Computed values

At the PBEsol level, rhombohedral ScAl3O6 (R3) (+1.2% [0001] uniaxial strain) shows a volume of 9.3 A^3/atom.
At the PBEsol level, trigonal Ru2PtNi (P3m1) shows a volume of 13.2 A^3/atom.
At the r2SCAN level, Sn3SSe2 (Immm) shows a volume of 26.4 A^3/atom.
According to PBE, cubic WRe (Pm-3m) has a volume of 15.7 A^3/atom.
According to PBEsol, rhombohedral Co4GeSi3 (R3) (at 6 GPa) has a volume of 10.6 A^3/atom.
At the PBEsol level, CoNi3Si8 (Pmmm) shows a volume of 12.8 A^3/atom.
According to PBEsol, trigonal GaAlP2 (P3m1) has a volume of 20.3 A^3/atom.
Experiment gives Na2GeO3 (Cmc21) a volume of 13.78 Å³/atom (diffraction). At the PBE level, orthorhombic Na2GeO3 (Cmc21) shows a volume of 14.6 A^3/atom.